{"compound": "vacancy-ordered double perovskite Cs2TeCl6", "space_group": "Fm-3m", "system": "-1% biaxial strain in the (001) plane", "method": "HSE06@PBE", "computed VBM–CBM gap [eV]": 3.38, "lab value": "unstrained Cs2TeCl6 (Fm-3m): optical gap = 3.15 eV (powder, 300 K, UV-vis absorption)"}
{"compound": "sc As", "method": "DFT-PBE", "K0 [GPa]": 80, "lab value": "As (R-3m): bulk modulus = 59 GPa"}